First-principles data

Calculations on the neutral Hᵢ defect in tetragonal Zr₃TiO₈ (space group I-42m) (supercell of 24 atoms) with GGA-PBE yield a total spin moment per cell of 1 μB and a highest spin magnetic moment among all atomic sites of 0.520 μB.

Calculations on orthorhombic ZnBi(001) (space group Pbca) (film 8.3 angstroms in thickness) with GGA-PBEsol yield a conduction band minimum below the vacuum level of 4.00 eV.

Calculations on the neutral Ge(Si) defect (site 3 of 3) in monoclinic SiGe (space group C2/m) (36-atom supercell, Ge-rich conditions) with GGA-PBEsol yield a defect formation enthalpy ΔHf of 0.04 eV.

With r²SCAN, we obtain for the neutral V(Hf) defect in tetragonal HfCoNiSi₂ (space group I-4m2) (vs. pure elements, 25 atoms/cell) (remark: doubtful: it includes the strain energy of another functional's geometry) a defect formation enthalpy ΔHf of 4.38 eV.

Calculations on a neutral Ge vacancy in GeSi3 (space group P-4m2) (64-atom cell) with GGA-PBEsol (remark: doubtful) yield a total spin moment per cell of 0.247 μB and a highest spin magnetic moment among all atomic sites of 0.013 μB.

With GGA-PBEsol, we obtain for HfGeO4 (space group I41/a) an a-axis length of 4.867 Å and a cell length c of 10.48 Å. As measured, HfGeO4 (I41/a) has a = 4.862, c = 10.497 Å.

Calculations on B2 CoAl(110) (film 6.0 angstroms in thickness) with GGA-PBEsol yield an electronic DOS in a window of about ±0.2 eV centered on the Fermi energy of 0.864 states/eV per atom.

Calculations on a free-standing 2D crystal of CdI2-type CoO₂ (5-layer-thick film) with PBE+D3(BJ) yield a mean nearest-neighbour (NN) spacing of 1.877 Å, a geometric thickness (center to center of the outermost atoms) of 19.63 Å and a mean interlayer d-spacing of 4.436 Å.

With r²SCAN, we obtain for monoclinic SnGeO₄(010) (space group P2₁/c) (film 9.4 angstroms in thickness) an ionization potential of 8.44 eV.

With GGA-PBE, we obtain for B2 SrCd an a-axis length of 4.068 Å, a crystallographic density Dx of 4.934 g/cm^3, a mean nearest-neighbour (NN) spacing of 3.523 Å and an average distance d_avg from Cd to the 8 nearest atoms of 3.523 Å. Measurements on it find a = 4.011 Å (CsCl type).

Calculations on PtAuSn2 (space group P-3m1) with PET-OMAD-S (machine-learned potential) yield a ΔEf of -0.40 eV per atom.

With optB88-vdW, we obtain for a free-standing 2D crystal of trigonal TiS₂ (space group P-3m1) (2-layer-thick film) a WF of 5.87 eV.

Calculations on the Sc(La) defect (site 2 of 2) in bixbyite La₂O₃ (1-in-16 replacement) with vdW-DF-cx yield a calculated largest eigenvalue gap in the neighborhood of the Fermi level of 3.352 eV and a calculated energy gap between occupied and unoccupied states of 3.352 eV. When La2O3 (C-form, Ia-3) is measured, the optical gap is 5.6 eV (film, onset of strong absorption, UV absorption edge).

With DFT-LDA, we obtain for the P(Se) defect (site 1 of 3) in trigonal Hf₂SnSe₆ (space group P-3m1) (1-in-24 replacement) (remark: doubtful) a total spin moment per cell of 0.332 μB and a highest spin magnetic moment among all atomic sites of 0.025 μB.

Calculations on the neutral Ga(Al) defect in rhombohedral Eu₂GaAl₃ (space group R-3m) (supercell of 24 atoms) with GGA-PBEsol yield an average outward breathing displacement of the defect's nearest neighbours of 0.010 Å and a largest displacement magnitude among host-lattice atoms of 0.029 Å.

Calculations on a free-standing 2D crystal of α-MoO₃ (space group Pnma) (1-layer-thick film) with GGA-PBE yield an ionization potential of 8.10 eV. Experimentally, MoO3 (Pnma) has an ionisation energy of 9.5 eV.